DFT results

We ran mTASK on C6H4ClNO (#4) (under an applied pressure of 1 GPa) and found that its theoretical bandgap is 1.7 eV. We ran HSE06 hybrid DFT on Ti3Cu2In3 (#189) ((0001) biaxial strain, ε∥ = +1.6%, ε⊥ = 0) and found that its theoretical bandgap is 0.0 eV. We ran r²SCAN+rVV10 on Zr2CoNiSb2 (#115) (in the unit cell of Zr2CoNiBi2) and found that its theoretical bandgap is 0.0 eV. We ran HSE06 hybrid DFT on MgPbSnTe3 (#156) (uniaxially strained by -1.5% along [0001]) and found that its theoretical bandgap is 0.5 eV. When Sn2Se3Te (P3m1) is calculated with DFT-LDA, the theoretical bandgap is 0.0 eV. When LaSO (#64) (+2.4% shear deformation between [100] and [001]) is calculated with GW (G0W0 from r²SCAN), the theoretical bandgap is 3.1 eV. Measurements on LaSO (Cmce) find an optical gap of 2.56 eV (the onset of absorption within the sulphur pairs, at an unstated temperature, by diffuse reflectance, on a powder). We ran optB88-vdW on WSSe (#156) ((0001) biaxial strain, ε∥ = +1.5%, ε⊥ = 0) and found that its theoretical bandgap is 0.4 eV. Measurements on WSSe (R3m) find an optical gap of 1.77 eV (film, 1 layer, 295 K, micro-photoluminescence peak). When Ba2MoWO8 (I-4) is calculated with GGA-PBEsol, the theoretical bandgap is 4.1 eV. We ran HSE06 hybrid DFT on CuAu-I ordered In0.5Ga0.5As and found that its theoretical bandgap is 0.7 eV. In the lab, In0.5Ga0.5As (alloy) shows a band gap of 0.8 eV (polycrystal, 100 K, direct, n = 5e16 to 2.5e18 cm-3, photoconductivity). We ran HSEsol on Au2InBi (P4/mmm) (-2.25% uniaxial strain along [100], other dimensions held) and found that its theoretical bandgap is 0.0 eV. We ran r2SCAN meta-GGA on ordered GaSb0.5As0.5 (#46) (remark: doubtful: a label or description may not fit the structure that was computed) and found that its theoretical bandgap is 0.2 eV. Measurements on GaSb0.5As0.5 (alloy, F-43m) find a band gap of 0.81 eV. We ran TASK on PbLaZnNbO6 (#146) and found that its theoretical bandgap is 4.1 eV. When Pb2Zn3Se3Te2 (#160) (under an applied pressure of 1 GPa) is calculated with HSE06 hybrid DFT, the theoretical bandgap is 1.0 eV. When LaAsO4 (#141) (-3% (001) biaxial strain) is calculated with optB88-vdW, the theoretical bandgap is 4.2 eV. We ran vdW-DF-cx on LuGeTe4 (Cmc21) (at 1.5 GPa) and found that its theoretical bandgap is 0.0 eV. We ran evGW0@r²SCAN on NaHS (#26) and found that its theoretical bandgap is 6.1 eV.